Ni7Ge2Si2 (P3m1); PBEsol; density of states N(E) averaged over approximately EF ± 0.4 eV 0.512 states/eV per atom
HfNb3Si8 (C222); vdW-DF-cx; density of states N(E) averaged over approximately EF ± 0.4 eV 0.301 states/eV per atom
B2NSb (Amm2); r²SCAN+D3(BJ); density of states N(E) averaged over approximately EF ± 0.4 eV 0.258 states/eV per atom
FeNiB2 (P21/c); PBE; density of states N(E) averaged over approximately EF ± 0.4 eV 0.494 states/eV per atom; spin polarization near the Fermi level -12.50 %; max. atomic spin moment ms 0.229 μ_B
ZrTi2N3 (C2/m), Immm order; r2SCAN; density of states N(E) averaged over approximately EF ± 0.4 eV 0.417 states/eV per atom
Co2ZnSn (P4/mmm), no spin; LDA; density of states N(E) averaged over approximately EF ± 0.4 eV 0.717 states/eV per atom
HfTi6N7 (I4/mmm), +2% biaxial strain in the (001) plane; LDA; density of states N(E) averaged over approximately EF ± 0.4 eV 0.414 states/eV per atom; energy difference ΔE with respect to the unstrained lattice 16.00 meV atom⁻¹; half-trace of the in-plane stress tensor (compression negative) 13.29 GPa
WMo3Te8 (Pm), +3% biaxial strain in the (001) plane; rev-vdW-DF2; density of states N(E) averaged over approximately EF ± 0.4 eV 0.381 states/eV per atom
Zr6TiN7 (R-3m); LDA; density of states N(E) averaged over approximately EF ± 0.4 eV 0.336 states/eV per atom
cementite (Fe3C), +2% uniaxial strain along [001], other dimensions held; PBE; density of states N(E) averaged over approximately EF ± 0.4 eV 0.850 states/eV per atom; spin polarization near the Fermi level -23.98 %; max. atomic spin moment ms 2.026 μ_B; energy difference ΔE with respect to the unstrained lattice 3.115 meV atom⁻¹; uniaxial stress (tension positive) 5.827 GPa
Y3Ni6Si2 (Im-3m), +2.4% uniaxial strain along [111]; revTPSS (remark: doubtful: the average over energy may be far from the value at the Fermi level itself, and can even change the other way); density of states N(E) averaged over approximately EF ± 0.4 eV 0.764 states/eV per atom
beta-BiFeO3 (Pnma); revPBE; density of states N(E) averaged over approximately EF ± 0.4 eV 0.439 states/eV per atom; spin polarization near the Fermi level -38.11 %; max. atomic spin moment ms 3.706 μ_B; vs expt.: BiFeO3 (rhombohedrally distorted perovskite, R3c): ordered moment = 4.11 μB (single crystal, for Fe)